We ran GW (G0W0 from r2SCAN) on a neutral As-on-Sb antisite (next to 4 Ga) in Ga3AlAs2Sb2 in Pm (32-atom cell) and found that its computed widest gap near the Fermi level is 0.557 eV and its computed gap between filled and empty levels is 0.557 eV.
We ran r2SCAN50 on a neutral P-on-As antisite (P_As) (site 2 of 3) in Ga₈P₅As₃ in P1, #1 (periodic cell with 32 atoms) and found that its computed widest gap near the Fermi level is 4.062 eV and its computed gap between filled and empty levels is 4.062 eV.
When Sr₂TaNO₃ in Cmcm, #63 is calculated with DD-r2SCANH, the computed widest gap near the Fermi level is 2.606 eV and the computed gap between filled and empty levels is 2.606 eV.
We ran HISS on Na2YAgI6 in R3 and found that its computed widest gap near the Fermi level is 4.583 eV and its computed gap between filled and empty levels is 4.583 eV.
When a neutral Al-on-Ga antisite (Al_Ga) (site 6 of 7) in Ga₇AlN₆P₂ in Cm, #8 (periodic cell with 32 atoms) is calculated with B3PW91, the computed widest gap near the Fermi level is 1.210 eV and the computed gap between filled and empty levels is 1.210 eV.
When Pb substituting for In (Pb_In) (next to 1 In and 3 S) in In₃GaSeS₃ in Pm, #6 (1 of 12 replaced) is calculated with optPBE-vdW, the computed widest gap near the Fermi level is 0.838 eV and the computed gap between filled and empty levels is 0.015 eV.
When Ca substituting for Ga (Ca_Ga) (site 1 of 2) in γ-GaSe in R3m, #160 (1 of 14 replaced) is calculated with DFT-LDA, the computed widest gap near the Fermi level is 0.403 eV and the computed gap between filled and empty levels is 0.000 eV. In the lab, undoped GaSe (R3m) shows a band gap of 2.1 eV (Photoluminescence).
We ran r2SCAN+SOC on a neutral O vacancy (V_O) in SnSiO₃ in R-3, #148 (periodic cell with 30 atoms) and found that its computed widest gap near the Fermi level is 1.463 eV and its computed gap between filled and empty levels is 1.463 eV.